Calculated properties

compound & space group & system & method & remark & highest zone-center phonon [cm⁻¹] & expt. \\
\hline
Al8NP7 & P-4m2 & - & PET-MAD-S 1.6 (machine-learned potential) & without LO-TO splitting & 536 & - \\
AgLa2Y & I-4m2 & - & hybrid DFT (HSE06) & without LO-TO splitting & 120 & - \\
ordered Hf0.5Zr0.5O2 & Pc & +0.5% (001) biaxial strain & DFT (r2SCAN) & without LO-TO splitting & 727 & - \\
Li7TaO6 & R3 & - & DFT (r2SCAN) & without LO-TO splitting & 757 & - \\
Cd3HgS2Te2 & P3m1 & - & N12 & without LO-TO splitting & 272 & - \\
Lu3CuO6 & P-1 & uniaxial [100] strain of +1% & DFT-PBEsol & without LO-TO splitting & 631 & - \\
CsSbF6 & Fm-3m & - & DFT-PBEsol & without LO-TO splitting & 635 & - \\
BaLa2Au & P4mm & - & DFT-PBEsol & without LO-TO splitting & 103 & - \\
Ir4Tl4AlB & C2/m & - & DFT-PBEsol & without LO-TO splitting & 661 & - \\
Ti2FeCoAl8 & I4/mmm & - & PET-OMat-S (machine-learned potential) & without LO-TO splitting & 408 & - \\
Mg2NiAu & Fm-3m & - & DFT (LDA) & without LO-TO splitting & 304 & - \\
Ti2Mo2N3 & I4/mmm & - & hybrid DFT (HSE06) & without LO-TO splitting & 675 & - \\
Mo2STe3 & P-3m1 & -3% biaxial strain in the (0001) plane & r2SCAN+rVV10 & without LO-TO splitting & 415 & - \\
VFe4AlGe2 & R-3m & - & PET-OMat-S (machine-learned potential) & without LO-TO splitting & 340 & - \\
HfAuIn & F-43m & - & PET-MAD-S 1.6 (machine-learned potential) & without LO-TO splitting & 161 & - \\
GaGeTe & C2/m & uniaxial [100] strain of +0.75% & r2SCAN+rVV10 & without LO-TO splitting & 296 & unstrained GaGeTe (alpha, trigonal layered, R-3m): highest zone-centre phonon 296 cm⁻¹ (300 K, Raman scattering) \\
MgCd2S2Te & P3m1 & at 1.5 GPa & PET-OMAD-S (machine-learned potential) & without LO-TO splitting & 307 & - \\
TlInS & Cmcm & - & PET-MAD-S 1.6 (machine-learned potential) & without LO-TO splitting & 205 & - \\
WV2 & Fd-3m & - & SevenNet-l3i5 (machine-learned potential) & without LO-TO splitting & 185 & - \\
Co3InAl2 & P4/mmm & - & DFT-PBEsol & without LO-TO splitting & 394 & - \\
Pb2ClF5 & I4mm & - & hybrid DFT (HSE06) & without LO-TO splitting & 503 & - \\
GaAl5SbAs5 & P3m1 & ε_biax = -4.5% in the (0001) plane, all other strains zero & GFN1-xTB (tight binding) & without LO-TO splitting & 471 & - \\
HgZn4Te5 & R3m & at 0.5 GPa & Stillinger-Weber (force field) & without LO-TO splitting & 278 & - \\
YAgZrS4 & Imma & - & DFT (r2SCAN) & without LO-TO splitting & 342 & - \\